Computed values

V5Al2C3 (R-3m), +4.5% shear strain between [1-100] and [11-20]
functional: r2SCAN+D3(BJ)-ATM
density of states within about 0.2 eV of the Fermi level: 0.497 states/eV per atom

Ti3S4Te2 (#12), at the lattice parameters of Hf3S4Te2
functional: optB88-vdW
remark: doubtful: the average over energy may be far from the value at the Fermi level itself, and can even change the other way
density of states within about 0.2 eV of the Fermi level: 0.423 states/eV per atom

HfNiGe (#129)
functional: DFT (r2SCAN)
density of states within about 0.2 eV of the Fermi level: 0.413 states/eV per atom

InTe (#225), under uniaxial strain of +2.4% in the [111] direction
functional: r2SCAN-L
density of states within about 0.2 eV of the Fermi level: 0.528 states/eV per atom
mean Fermi velocity: 8.494 10⁵ m/s
energy relative to the unstrained cell: 1.761 meV/atom
uniaxial stress, positive in tension: 1.040 GPa

RuNi2Cu3 (#6), +2% isotropic strain within the (010) plane
functional: optPBE-vdW
density of states within about 0.2 eV of the Fermi level: 1.111 states/eV per atom

CuIrNiAl (#47)
functional: WC
density of states within about 0.2 eV of the Fermi level: 0.429 states/eV per atom
mean Fermi velocity: 3.783 10⁵ m/s

Nb2RuPt3Si4 (#115), pressure: 15 GPa
functional: MS-PBEl
density of states within about 0.2 eV of the Fermi level: 0.448 states/eV per atom

TiMoCo6 (#187)
functional: LAK
density of states within about 0.2 eV of the Fermi level: 0.724 states/eV per atom

Ga3BiTe2 (I4/mmm)
functional: DFT (r2SCAN)
density of states within about 0.2 eV of the Fermi level: 0.344 states/eV per atom

Ni3Sn4 (#12), [001], [010] shear strain component = +3%
functional: DFT (r2SCAN)
density of states within about 0.2 eV of the Fermi level: 0.388 states/eV per atom
energy relative to the unstrained cell: 3.056 meV/atom
shear stress: 1.867 GPa

Sn3Si2 (R-3m), -1% biaxial strain in the (0001) plane
functional: DFT (PBEsol)
density of states within about 0.2 eV of the Fermi level: 0.087 states/eV per atom
energy relative to the unstrained cell: 2.237 meV/atom
mean in-plane stress, positive in tension: -1.242 GPa

AgIn (#221)
functional: DFT (r2SCAN)
density of states within about 0.2 eV of the Fermi level: 0.374 states/eV per atom
mean Fermi velocity: 12.46 10⁵ m/s

TiIrCu4 (#216), -1.2% isotropic strain within the (001) plane
functional: OFR2
density of states within about 0.2 eV of the Fermi level: 0.777 states/eV per atom

Ta3SnSi (#65)
functional: DFT (LDA)
remark: doubtful
density of states within about 0.2 eV of the Fermi level: 0.572 states/eV per atom

Au3SiTe4 (I-42m)
functional: TM
density of states within about 0.2 eV of the Fermi level: 0.485 states/eV per atom

B2 CoFe, +1.6% [001] uniaxial strain, lateral dimensions fixed
functional: DFT (PBEsol)
density of states within about 0.2 eV of the Fermi level: 0.820 states/eV per atom
mean Fermi velocity: 3.622 10⁵ m/s
spin polarisation near the Fermi level: -61.85 %
largest spin moment on one atom: 2.735 μB
magnetocrystalline anisotropy (positive for an easy axis): 0.019 meV/atom
magnetocrystalline anisotropy per volume (positive for an easy axis): 0.269 MJ/m³
measured: unstrained Fe0.5Co0.5 (alloy): magnetic anisotropy constant -0.0068 MJ/m³ (293 K, K1; composition in %); unstrained CoFe (Pm-3m): ordered moment 2.8 μB (for Fe, ordered alloy, approximate, neutron diffraction and magnetization)

AgAuNiSb (P3m1)
functional: hybrid DFT (HSE06)
density of states within about 0.2 eV of the Fermi level: 0.334 states/eV per atom
mean Fermi velocity: 7.357 10⁵ m/s

NbRuSi (#189), at the lattice parameters of HfRuSi
functional: WC
density of states within about 0.2 eV of the Fermi level: 0.982 states/eV per atom

stannite Cu2MnSnS4
functional: SCAN
density of states within about 0.2 eV of the Fermi level: 0.056 states/eV per atom
spin polarisation near the Fermi level: 35.11 %
largest spin moment on one atom: 4.234 μB
measured: ordered moment 4.28 μB (single crystal, for Mn, 2 K, single-crystal neutron diffraction)

Ni2Mn (#164)
functional: HISS
remark: not the ground state
density of states within about 0.2 eV of the Fermi level: 0.305 states/eV per atom
spin polarisation near the Fermi level: -39.55 %
largest spin moment on one atom: 4.032 μB

V3Ta2Al (P4/mmm)
functional: DFT (r2SCAN)
density of states within about 0.2 eV of the Fermi level: 0.966 states/eV per atom
shear modulus (Hill average): 59.24 GPa
Young's modulus (Hill average): 159.8 GPa
elastic constant C11: 250.6 GPa
elastic constant C12: 158.7 GPa
elastic constant C13: 122.9 GPa

Sn5SiC4 (R3m)
functional: MS-PBEl
density of states within about 0.2 eV of the Fermi level: 0.361 states/eV per atom

MnPd5Si (#123), +3.6% isotropic strain within the (001) plane
functional: TPSS
density of states within about 0.2 eV of the Fermi level: 0.333 states/eV per atom
spin polarisation near the Fermi level: 10.96 %
largest spin moment on one atom: 3.999 μB
energy relative to the unstrained cell: 23.88 meV/atom
mean in-plane stress, positive in tension: 6.525 GPa

PbHgSeTe (#99)
functional: DFT (PBEsol)
remark: doubtful
density of states within about 0.2 eV of the Fermi level: 0.404 states/eV per atom